Crystal & Symmetry & Case & Functional & Remark & Static dielectric constant & expt. \\
\hline
BaCdOSe & P6₃mc, no. 186 & +0.75% equibiaxial strain in (0001) & r2SCAN+D4 & - & 11 & - \\
cubic TeZn & - & +4.5% shear, axes [001] and [110] & PBEsol+U & doubtful & 11 & unstrained TeZn (F-43m): static permittivity 10.1 \\
Al₅AsP₄ & R3m, no. 160 & - & DFT-PBEsol & - & 11 & - \\
CdHg₃MgO₅ & P1, no. 1 & - & DFT-PBEsol & doubtful & 19 & - \\
Ta2S5 & C2/c & - & r2SCAN+D3(BJ)-ATM & doubtful & 55 & - \\
CsO & Cmce, no. 64 & - & r2SCAN+D3(BJ)-ATM & - & 8 & - \\
As₂BK₃ & C2/c, no. 15 & - & r2SCAN+D3(BJ)-ATM & - & 8 & - \\
AlCdGaSTe₃ & P1, no. 1 & - & DFT-PBEsol & - & 11 & - \\
GaO₂SeY & P4mm, no. 99 & - & DFT-r2SCAN & - & 12 & - \\
Cu₃S₃TeV & R3m, no. 160 & - & LDA+U & - & 8 & - \\
Li₂RaS₄Si & I4̄2m, no. 121 & - & r2SCAN+D3(BJ) & - & 8 & - \\
Cs3TeO4F & P-43m & +3% biaxial strain in the (111) plane & r2SCAN+D4 & - & 8 & - \\
Ga₂O₄Sr & P2₁/m, no. 11 & - & DFT-PBEsol & - & 13 & Ga2O4Sr (phase not stated): static permittivity 9.2 (ceramic, at microwave frequency, sintered at 1275 C) \\
Cl₅Cs₂ISn & I4mm, no. 107 & - & r2SCAN+D3(BJ) & - & 6 & - \\
BrCaClH₄O₂ & Imm2, no. 44 & - & DFT-PBEsol & - & 5 & - \\
double perovskite Ba₂O₆SbSc & - & - & DFT-PBEsol & - & 23 & Ba2O6SbSc (tetragonal): static permittivity 24.3 (at 1 MHz) \\